Computed values

[PBEsol] Fr3KBr3Cl (space group Amm2): mean electronic dielectric constant ε_∞ = 2.698, long-wavelength index of refraction (isotropic average) = 1.643
[r2SCAN+D4] Zn₂CaRb₂S₄ (space group C2/m, no. 12): mean electronic dielectric constant ε_∞ = 4.108, long-wavelength index of refraction (isotropic average) = 2.027
[LDA] CaRb₂Br₄ (space group C2/m, no. 12): mean electronic dielectric constant ε_∞ = 2.922, long-wavelength index of refraction (isotropic average) = 1.709, lowest zone-center optical phonon frequency (negative if imaginary) = 53.22 cm-1
[r2SCAN] lithium gallate (space group R3m, no. 160): mean electronic dielectric constant ε_∞ = 3.380, long-wavelength index of refraction (isotropic average) = 1.839; vs lab value: LiGaO2 (Pna21): electronic permittivity = 2.9 (along b, spectroscopic ellipsometry), refractive index = 1.7791 (single crystal, at 500 nm, greatest principal value)
[PBEsol] ZrMgLi₂S₄ (space group P2/m, no. 10) (remark: doubtful): mean electronic dielectric constant ε_∞ = 7.439, long-wavelength index of refraction (isotropic average) = 2.728
[PBEsol] Ag3InTiSe4 (space group P-43m): mean electronic dielectric constant ε_∞ = 8.380, long-wavelength index of refraction (isotropic average) = 2.895, birefringence Δn (n_e − n_o) = 0.000
[PBEsol] Al4NPAs2 (space group I-42m) (remark: doubtful): mean electronic dielectric constant ε_∞ = 9.482, long-wavelength index of refraction (isotropic average) = 3.079
[PBEsol] In₃Y₃Se₂S₄ (space group P1, no. 1) (remark: doubtful): mean electronic dielectric constant ε_∞ = 10.04, long-wavelength index of refraction (isotropic average) = 3.168
[PBEsol] K₂TeI₂Br₂ (space group Fmmm, no. 69): mean electronic dielectric constant ε_∞ = 4.561, long-wavelength index of refraction (isotropic average) = 2.136
[PBEsol] RhLiSe₂ (space group P3̄m1, no. 164) (remark: doubtful): mean electronic dielectric constant ε_∞ = 21.75, long-wavelength index of refraction (isotropic average) = 4.664
[PBEsol] Mg₂BaN₂O₈ (space group P3̄, no. 147): mean electronic dielectric constant ε_∞ = 2.705, long-wavelength index of refraction (isotropic average) = 1.645, birefringence Δn (n_e − n_o) = -0.001
[PBEsol] HgBe₂CdTe₄ (space group I4̄2m, no. 121) (remark: doubtful): mean electronic dielectric constant ε_∞ = 9.530, long-wavelength index of refraction (isotropic average) = 3.087
[r2SCAN+D4] Si2S3Se (space group Cm): mean electronic dielectric constant ε_∞ = 4.036, long-wavelength index of refraction (isotropic average) = 2.009
[PBEsol] Cd₂Na₂RbCsO₄ (space group C2, no. 5): mean electronic dielectric constant ε_∞ = 3.970, long-wavelength index of refraction (isotropic average) = 1.993
[PBEsol] Au₄RbCs₃O₄ (space group Imm2, no. 44) (remark: doubtful): mean electronic dielectric constant ε_∞ = 4.113, long-wavelength index of refraction (isotropic average) = 2.028
[N12] VNbO₅ (space group P2₁/m, no. 11): mean electronic dielectric constant ε_∞ = 5.186, long-wavelength index of refraction (isotropic average) = 2.277
[PBEsol] arsenic pentasulfide (space group Fdd2, no. 43): mean electronic dielectric constant ε_∞ = 6.275, long-wavelength index of refraction (isotropic average) = 2.505; vs lab value: As2S5 (amorphous): refractive index = 2.2 (at 633 nm)
[r2SCAN] Sn₃Si₃N₈ (space group Cc, no. 9): mean electronic dielectric constant ε_∞ = 4.920, long-wavelength index of refraction (isotropic average) = 2.218
[PBEsol] BiYSb₄O₈BrCl (space group I4mm, no. 107): mean electronic dielectric constant ε_∞ = 7.005, long-wavelength index of refraction (isotropic average) = 2.647
[AK13] Mg₄HgCdS₄Se₂ (space group Pm, no. 6): mean electronic dielectric constant ε_∞ = 4.198, long-wavelength index of refraction (isotropic average) = 2.049
[PBEsol] wolframite-type gallium niobate: mean electronic dielectric constant ε_∞ = 5.494, long-wavelength index of refraction (isotropic average) = 2.344
[PBEsol] Li8Te3S (space group Pm-3m): mean electronic dielectric constant ε_∞ = 4.902, long-wavelength index of refraction (isotropic average) = 2.214, birefringence Δn (n_e − n_o) = 0.000
[r2SCAN] PbZrSr₂O₆ (space group R3, no. 146) (remark: doubtful): mean electronic dielectric constant ε_∞ = 4.528, long-wavelength index of refraction (isotropic average) = 2.128, birefringence Δn (n_e − n_o) = -0.035
[AK13] AgAl2In3Se8 (space group P-4): mean electronic dielectric constant ε_∞ = 5.587, long-wavelength index of refraction (isotropic average) = 2.364
[SG4] Lu₂S₂Te (space group Immm, no. 71): mean electronic dielectric constant ε_∞ = 7.342, long-wavelength index of refraction (isotropic average) = 2.710
[PBEsol] Hg₂CdZn₃S₆ (space group P1, no. 1) (remark: doubtful): mean electronic dielectric constant ε_∞ = 7.251, long-wavelength index of refraction (isotropic average) = 2.693
[PBEsol] lithium hexafluorotitanate (space group P3̄1m, no. 162): mean electronic dielectric constant ε_∞ = 2.582, long-wavelength index of refraction (isotropic average) = 1.607
[PBEsol] Pt₂Ti₂GeSi (space group R3m, no. 160) (remark: doubtful): mean electronic dielectric constant ε_∞ = 18.55, long-wavelength index of refraction (isotropic average) = 4.307
[PBEsol] ZnLa₂O₄ (space group C2/m, no. 12): mean electronic dielectric constant ε_∞ = 4.262, long-wavelength index of refraction (isotropic average) = 2.064
[PBEsol] Ag₂RaSiSe₄ (space group I222, no. 23) (remark: doubtful): mean electronic dielectric constant ε_∞ = 7.555, long-wavelength index of refraction (isotropic average) = 2.749
[PBEsol] GaCuBeSe₃ (space group Cm, no. 8) (remark: doubtful): mean electronic dielectric constant ε_∞ = 9.338, long-wavelength index of refraction (isotropic average) = 3.056
[SG4] In₃AlO₄ (space group Amm2, no. 38) (remark: doubtful): mean electronic dielectric constant ε_∞ = 5.343, long-wavelength index of refraction (isotropic average) = 2.312